Calculated properties

[SevenNet-0 (machine-learned potential)] Ni₃AgCu₂Bi₂ [Pmm2], ε_[010] = -2.4%, uniaxial (remark: doubtful: it relaxed to a cell whose proportions differ from the given one's by over 8%): V/N = 16.7 A^3/atom
[GGA-PBEsol] YScIn₂N₄ [Pm], biaxial ε_∥ = +1.5%, (001) plane: electron band mass = 0.21 mₑ
[GGA-PBEsol] hcp calcium, relaxed from hcp: c-axis resistivity–mean free path product = 15.86 10⁻¹⁶ Ω m², total energy with respect to the face-centered cubic phase = -1.53 meV per atom
[PET-OMat-S (machine-learned potential)] YFe₃ [R-3m], biaxial ε_∥ = -1%, (0001) plane: E_strain = 1.499 meV per atom, mean in-plane stress σ_∥ (positive = tensile) = -1.597 GPa
[r2SCAN meta-GGA] Na₉Ga₄ [Cmcm], biaxial ε_∥ = -1.5%, (001) plane: lattice parameter a = 5.260 Å, cell length b = 9.115 Å, c-axis length = 27.30 Å, volumetric mass density = 2.465 g cm⁻³, mean distance to the closest neighbouring atom = 2.892 Å, distance from gallium to the closest atom in its first coordination shell = 2.394 Å
[GGA-PBEsol] SrSnZr₂O₆ [P4/mmm]: V/N = 14.0 A^3/atom
[GGA-PBE] NiCuSn₂ [Pnnm]: volumetric mass density = 8.173 g cm⁻³, mean distance to the closest neighbouring atom = 2.608 Å, lattice parameter a = 5.120 Å, cell length b = 7.034 Å, c-axis length = 4.058 Å, mean Ni-site bond distance (CN = 8) = 2.640 Å
[PBE+D3(BJ)] AlB₅N₅P [Cm], +1.5% shear deformation between [100] and [010]: mean distance to the closest neighbouring atom = 1.517 Å, distance from nitrogen to the closest atom in its first coordination shell = 1.430 Å, maximum first-shell bond length around nitrogen = 1.475 Å
[r2SCAN+D3(BJ)] selenium [C2/m], external pressure of 4.5 GPa (remark: doubtful): density of states within about 0.2 eV of the Fermi energy = 0.098 states/eV per atom
[MACE-MPA-0 (machine-learned potential)] AgCu3In2 [Amm2] (remark: without LO-TO splitting): highest optical phonon frequency at Γ = 174 1/cm
[PBE+U] CrNbF₆ [I4/mmm], biaxial ε_∥ = +4.5%, (001) plane: V/N = 19.2 A^3/atom [lab value: unstrained CrNbF6 (I4/mmm): volume = 16.22 Å³/atom (293 K, diffraction)]
[SevenNet-l3i5 (machine-learned potential)] WMoTe4, sheet, +2% biaxial strain in its plane: E_strain = 8.804 meV per atom, mean normal membrane stress (tension positive) = 1.843 N/m
[GGA-PBEsol] ordered Hf₀.₅Zr₀.₅O₂ [P2₁], biaxial ε_∥ = -2.4%, (001) plane: maximum first-shell bond length around oxygen = 2.262 Å, ε_⊥ (normal to the (001) plane) = 2.525 %
[GGA-PBE] Zr₆NiZn [Pm-3], ε_[111] = +1.6%, uniaxial: V/N = 20.2 A^3/atom
[GGA-PBE] Au₂NaClBr₂ [P3m1], external pressure of 1 GPa: lowest optical phonon frequency at Γ (imaginary shown as negative) = -79.16 1/cm
[r2SCAN meta-GGA] ScH₂F [P4/mmm]: electron band mass = 0.94 mₑ
[DFT-LDA] CdSe₅ [Pmn2₁]: harmonic average of the effective mass of holes over crystal directions = 0.692 mₑ
[RPBE] Au [Fm-3m]: bulk modulus B_0 = 121 GPa [lab value: bulk modulus = 180 GPa (fcc)]
[CHGNet 0.3.0 (machine-learned potential)] MnFe₄ [I4/mmm], biaxial ε_∥ = +1%, (001) plane (remark: doubtful: it relaxed to a cell whose proportions differ from the given one's by over 8%): E_strain = 0.335 meV per atom, mean in-plane stress σ_∥ (positive = tensile) = 0.648 GPa
[GGA-PBEsol] Ta₃IrSi₄ [Pm]: V/N = 14.9 A^3/atom
[MACE-MPA-0 (machine-learned potential)] MoNi [P4/mmm], +1.6% equibiaxial strain in (001), other strain components zero: lowest optical phonon frequency at Γ (imaginary shown as negative) = 90.00 1/cm
[r2SCAN meta-GGA] β-lithium aluminide (remark: without LO-TO splitting): highest optical phonon frequency at Γ = 364 1/cm
[GGA-PBEsol] PtNi₃Si₄ [Pm], biaxial ε_∥ = -1.5%, (001) plane: maximum first-shell bond length around platinum = 2.767 Å, ε_⊥ (normal to the (001) plane) = 1.556 %
[PBE+D3(BJ)] ordered NbS₁.₂₅Se₀.₇₅ [P3m1], biaxial ε_∥ = +2%, (0001) plane (remark: doubtful): density of states within about 0.4 eV of the Fermi energy = 0.707 states/eV per atom
[HSE06 hybrid DFT] rock-salt gallium nitride [Fm-3m]: computed VBM–CBM gap = 1.89 eV [lab value: GaN (wurtzite, P63mc): band gap = 3.39 eV (298 K)]
[r2SCAN meta-GGA] aluminium chloride, 2D slab, ε_biax = +1% in plane (remark: without LO-TO splitting): highest optical phonon frequency at Γ = 488 1/cm
[r2SCAN meta-GGA] Li₂Mn₃O₆ [P-1]: maximum site-projected spin moment = 3.690 μB
[vdW-DF2] GeSb2Se4, sheet: computed VBM–CBM gap = 0.00 eV
[GGA-PBE] Ge₂CO₆ [C222], using the Si₂CO₆ cell parameters: mean distance to the closest neighbouring atom = 1.511 Å, mean Ge-site bond distance (CN = 4) = 1.704 Å
[HSE06@PBE] K₂NaCl₃ [I4/mmm], biaxial ε_∥ = -3%, (001) plane: computed VBM–CBM gap = 6.30 eV
[GGA-PBEsol] BaMg2P2 [P-3m1], on the lattice of BaCd2P2: mean distance to the closest neighbouring atom = 2.748 Å, mean Mg-site bond distance (CN = 4) = 2.635 Å
[SCAN] Pd₆GeSi₂ [P-6], ε_[0001] = -1%, uniaxial: V/N = 14.2 A^3/atom